DFT results

chalcopyrite As2SnZn / HSEsol / calculated largest gap near EF: 0.588 eV / calculated energy of the lowest unoccupied state relative to the highest occupied state: 0.588 eV; vs observed: band gap 0.7 eV (polycrystal, thermal gap from Arrhenius slope of high-temperature conductivity)
Ba2Mn2As2O [C2/m], Cl substituting for O, 1 in 4 / r2SCAN / a-axis length: 12.23 Å / lattice constant b: 4.236 Å / lattice parameter c: 7.585 Å / ⟨dNN⟩ (dopant site, 2-fold coordination): 2.488 Å / relative change in volume per atom: 3.118 %
(100)-oriented CuNiPtTa surface [I-4m2, #119], 5.7 Å thick film / r2SCAN / mean nearest-neighbour (NN) spacing: 2.582 Å / slab thickness between the outermost nuclei: 3.858 Å / min. internuclear distance: 2.482 Å
C6MoTa4V [C2/m, #12] / PET-OMAD-S (machine-learned potential) / mean atomic volume: 10.5 Å³/atom
BaNb3O6Ta [I4/mmm, #139] / r2SCAN / crystallographic density Dx: 7.994 g/cc / mean nearest-neighbour (NN) spacing: 2.157 Å / a-axis length: 5.920 Å / lattice parameter c: 16.43 Å / avg. distance from Nb to its 4 NNs: 2.108 Å / avg. distance from Ta to its 4 NNs: 2.080 Å
Hf2TaMoNb2 [Imma] / PET-OMat-S (machine-learned potential) / mean atomic volume: 19.1 Å³/atom
B4Co2FePd [P-1, #2] / r2SCAN / density of states N(E) averaged over approximately EF ± 0.4 eV: 0.384 states/eV per atom
CsLiMgS2 [I-4m2], (100) surface, 8.3 Å film / HSE06 / electron affinity χ: 1.77 eV
(10-10)-oriented GaLaPd2 surface [P63/mmc, #194], 7.6 Å thick film / HSE06 (remark: doubtful) / density of states N(E) averaged over approximately EF ± 0.2 eV: 0.479 states/eV per atom
Ge2Nb [P3212, #153], Mn_Nb, 1 out of 9 / optB86b-vdW (remark: doubtful) / total magnetic moment per cell: 1.742 μ_B
Ba2Ti2O5 [P4/mmm], neutral Ti vacancy, 36-atom cell, from the pure elements / optB88-vdW (remark: doubtful: it includes the strain energy of another functional's geometry) / energy of formation: 3.28 eV
Ca4Mg2As2BiSb [Cm] / HSE06 / avg. distance from Sb to its 8 NNs: 3.172 Å / avg. distance from Bi to its 8 NNs: 3.203 Å
(100)-oriented O6ScTaZr surface [P42nm, #102], 4.8 Å thick film / r2SCAN+D3(BJ) / E_surf: 1.42 J/m^2
BaCaZn2Ga2 [P-3m1], Tl substituting for Ga, 1 in 8 / r2SCAN / density of states N(E) averaged over approximately EF ± 0.4 eV: 0.448 states/eV per atom
Pt7Ag5 [Pmm2], neutral Pt-on-Ag antisite (next to 5 Ag and 7 Pt), 36-atom cell / r2SCAN / mean outward relaxation of the nearest neighbours around the defect: -0.014 Å / maximum atomic displacement in the host lattice: 0.052 Å
ordered Si0.5Ge0.5 [Amm2, #38], at a (10-10) biaxial strain of +1.5% / HSE06 / calculated largest gap near EF: 0.856 eV / calculated energy of the lowest unoccupied state relative to the highest occupied state: 0.856 eV; vs observed: Si0.5Ge0.5 (alloy, amorphous): optical gap 1.43 eV (film, hydrogenated a-Si,Ge:H, about 50 at.% Ge, magnetron sputtered, Tauc plot)
Co2IrW [Cmcm, #63] / PBEsol / total magnetic moment per atom: 0.13 μB per atom
SnZr8, thin (110)-oriented layer, ~14 Å thick ({100} of the parent cubic lattice) / r2SCAN / workfunction: 4.02 eV
S3SnSr2 [C2/c, #15] / PBEsol / elastic Debye temperature θD: 290.2 K
Br10Rb3S2Ta2Tl [Pmm2, #25] / TPSS (remark: doubtful: it includes the strain energy of another functional's geometry) / E_form: -1.27 eV per atom
As3Cd2PSn2 [C2, #5] / B3LYP / calculated largest gap near EF: 0.478 eV / calculated energy of the lowest unoccupied state relative to the highest occupied state: 0.478 eV
WMo2CrC4 [Pmm2] / PBEsol / density of states N(E) averaged over approximately EF ± 0.4 eV: 0.253 states/eV per atom
AgIn5 [Cmmm] / MACE-MPA-0 (machine-learned potential) / mean atomic volume: 25.3 Å³/atom
C5HfNb2Ta2 [C2/m, #12], N_C (next to 1 Hf, 2 Nb and 3 Ta), 1 out of 15 / r2SCAN+SOC / density of states N(E) averaged over approximately EF ± 0.4 eV: 0.295 states/eV per atom